N8W3 (space group Cmmm, #65) by rev-vdW-DF2 => cell volume per atom 12.1 Å³ per atom
Ag6InSn (space group Pmm2, #25), (100) plane strained biaxially by +1.5% by DFT-r2SCAN => first-shell Ag bond distance (max.) 3.121 angstrom
AsGaSe2Te (space group R3m) by r2SCAN+D3(BJ)-ATM (remark: doubtful: so small a gap may close between the k-points) => calculated electronic band gap 0.04 eV
FeMn2Ni (space group P4/mmm, #123) by rSCAN => magnetization M 2.60 μ_B/atom
cubic perovskite CsCaF3 (space group Pm-3m), +1% biaxial strain in the (001) plane by DFT (LDA) => elastic strain energy 1.550 meV/atom, ⟨σ_∥⟩ (tension positive) 1.394 GPa
O4ScTa (space group C2/c, #15) by r2SCAN0 => calculated direct gap E_g,dir 6.640 eV
AlCCrTa (space group P-3m1, #164), pressurized to 15 GPa by DFT (LDA) => density of states within about 0.2 eV of the Fermi energy 0.396 states/eV per atom
O2Ti(B) (space group C2/m, #12), under uniaxial strain of +1.2% in the [010] direction by Buckingham (force field) => cell volume per atom 12.0 Å³ per atom [measured: unstrained TiO2 (P42/mnm): volume 10.41 Å³/atom (diffraction)]
Na3AgO (space group Pm-3m), -2.4% biaxial strain in the (001) plane by DFT-r2SCAN => calculated electronic band gap 0.54 eV
wurtzite AlN by revPBE (remark: without LO-TO splitting) => highest optical phonon frequency at Γ 702 1/cm [measured: AlN (F-43m): highest zone-centre phonon 646 cm⁻¹ (film, infrared spectroscopic ellipsometry)]
Sn3Se5S, sheet, +2% biaxial strain in its plane by DFT-PBE (remark: doubtful) => VBM depth below vacuum 6.34 eV
w-BN (space group P63mc), +1% biaxial strain in the (11-20) plane by DFT-PBEsol => cell volume per atom 6.0 Å³ per atom [measured: unstrained BN (F-43m): volume 5.91 Å³/atom (diffraction)]
PdSe4Zr (space group P2/m, #10), under uniaxial strain of +2.4% in the [001] direction, other dimensions fixed by DFT (LDA) => density of states within about 0.2 eV of the Fermi energy 0.304 states/eV per atom, elastic strain energy 3.165 meV/atom, axial stress under uniaxial loading (tensile positive) 1.864 GPa
C3Si2Sn (space group I-4m2, #119), (001) plane strained biaxially by +2.4% by DFT-PBEsol => m_h* (harmonic average over directions) 0.429 mₑ, elastic strain energy 13.87 meV/atom, ⟨σ_∥⟩ (tension positive) 7.573 GPa
In (space group I4/mmm, #139) by DFT-PBEsol => density of states within about 0.2 eV of the Fermi energy 0.442 states/eV per atom, average electron speed at the Fermi level 15.18 10⁵ m/s, elastic modulus C11 53.96 GPa, elastic modulus C12 38.45 GPa, elastic modulus C13 43.09 GPa, elastic modulus C33 48.51 GPa [measured: C11 44.5 GPa (single crystal, 293 K), C12 39.4 GPa (tetragonal, single crystal, 300 K, adiabatic), C13 41.2 GPa (tetragonal, single crystal), C33 45.15 GPa (tetragonal, single crystal, 300 K, adiabatic)]
Li8SrCdB4O12 (space group P2/m) by DFT-PBEsol => calculated electronic band gap 3.43 eV
AlCu2InO4 (space group P-3m1, #164), (0001) plane strained biaxially by -2.4% by PBE+D3(BJ) => softest optical mode frequency at q = 0 (negative if unstable) 35.27 1/cm
MoSTe (space group P-3m1, #164), (0001) plane strained biaxially by +0.8% by PBE+D3(BJ) => elastic strain energy 1.540 meV/atom, ⟨σ_∥⟩ (tension positive) 1.628 GPa
CrMnSb2 (space group P-3m1, #164) by AM05 => magnetization M 1.43 μ_B/atom
Br4Cu3F2 (space group I4/mmm, #139) by DFT (LDA) (remark: doubtful; without LO-TO splitting) => highest optical phonon frequency at Γ 578 1/cm
Sn4CGe3 (space group Amm2) by DFT-PBEsol => crystal density 5.853 g/cc, mean nearest-neighbour distance 2.427 angstrom, cell parameter a 4.117 angstrom, unit cell dimension b 8.291 angstrom, c lattice constant 11.71 angstrom, average distance from the Sn site to its first coordination shell 2.443 angstrom
L10 PdPt (space group P4/mmm, #123) by BLYP => softest optical mode frequency at q = 0 (negative if unstable) 118.7 1/cm
MoN2Ti (space group P63/mmc, #194) by DFT-r2SCAN => cell volume per atom 9.8 Å³ per atom
HfSi (space group Pnma, #62), lattice fixed to that of PtSi by DFT (LDA) => density of states within about 0.4 eV of the Fermi energy 0.330 states/eV per atom
Ta2W (space group I4/mmm, #139), lattice fixed to that of WMo2 by DFT-PBEsol => density of states within about 0.2 eV of the Fermi energy 0.833 states/eV per atom, average electron speed at the Fermi level 6.036 10⁵ m/s
Fe4Ni (space group Fmmm) by DFT-PBEsol => cell parameter a 2.835 angstrom, unit cell dimension b 3.906 angstrom, c lattice constant 19.57 angstrom, crystal density 8.646 g/cc, mean nearest-neighbour distance 2.410 angstrom
NbS5Ta (space group Pmm2, #25) by HSE06@PBE => calculated direct gap E_g,dir 1.993 eV
Ba2NbO6Ru (space group P4/mmm, #123), under uniaxial strain of +2% in the [110] direction by HSE03 => highest spin moment of any atom 0.837 μ_B
Ni2NH (space group P-4m2), at 4 GPa by DFT-PBEsol => average electron speed at the Fermi level 1.808 10⁵ m/s
GeSiN2O (space group P21), +2.25% biaxial strain in the (100) plane by DFT-PBEsol (remark: doubtful: it includes the strain energy of another functional's geometry) => elastic strain energy 11.73 meV/atom
MoSe3TeW (space group P1, #1), under uniaxial strain of +2% in the [001] direction by rVV10 (remark: doubtful: it relaxed to a cell whose proportions differ from the given one's by over 8%) => cell volume per atom 23.0 Å³ per atom
Ba2HfVO6 (space group P4/mmm) by PBE+U => magnetization M 0.10 μ_B/atom